Computed values

Ba$_{2}$InTe$_{5}$Y (Cmc2$_{1}$, #36) | HSE06 | unit-cell parameter a 4.542 Å | lattice constant b 20.396 Å | cell parameter along the c axis 14.315 Å; vs experiment: a = 4.514, b = 20.087, c = 14.093 Å (153 K, diffraction, on the paper's own axes)
AgHf (P4/nmm, #129) | RPBE | unit-cell parameter a 3.471 Å | cell parameter along the c axis 6.743 Å
ErSi (Cmcm) | GGA-PBEsol | unit-cell parameter a 4.180 Å | lattice constant b 10.328 Å; vs experiment: a = 4.195, b = 10.353, c = 3.779 Å (diffraction, on the paper's own axes)
Ag2VI3O11 (Pbca) | revPBE | unit-cell parameter a 7.363 Å | lattice constant b 37.412 Å | cell parameter along the c axis 8.759 Å
Ba$_{2}$O$_{11}$Te$_{2}$V$_{2}$ (P2$_{1}$/m, #11) | AM05 | unit-cell parameter a 7.552 Å | lattice constant b 7.688 Å | cell parameter along the c axis 9.622 Å | beta 93.91 °
CuRbSe$_{3}$Zr (Cmcm, #63) | BEEF-vdW | unit-cell parameter a 3.956 Å | lattice constant b 15.642 Å | cell parameter along the c axis 10.314 Å; vs experiment: a = 3.895 Å (single crystal, 293 K, single-crystal X-ray diffraction, on the paper's own axes)
antifluorite sodium sulfide | GGA-PBEsol | unit-cell parameter a 6.504 Å; vs experiment: a = 6.537 Å
C40 chromium disilicide (P6$_{2}$22, #180) | vdW-DF2 | unit-cell parameter a 4.493 Å | cell parameter along the c axis 6.443 Å; vs experiment: a = 4.431, c = 6.364 Å (single crystal, XRD)
β-Bi$_{2}$Mo$_{2}$O$_{9}$ | BLYP | unit-cell parameter a 12.242 Å | lattice constant b 11.177 Å | cell parameter along the c axis 17.422 Å | beta 134.53 °
klockmannite copper(II) selenide | optB88-vdW | unit-cell parameter a 4.034 Å | cell parameter along the c axis 17.529 Å; vs experiment: a = 3.94, c = 17.26 Å (hexagonal)
mercuric chloride (Pnma, #62) | SCAN | unit-cell parameter a 12.772 Å | lattice constant b 6.032 Å | cell parameter along the c axis 4.341 Å; vs experiment: a = 12.735, b = 5.963, c = 4.325 Å (diffraction, on the paper's own axes)
NaCl-type rubidium iodide | rev-vdW-DF2 | unit-cell parameter a 7.319 Å; vs experiment: a = 7.34 Å (298 K)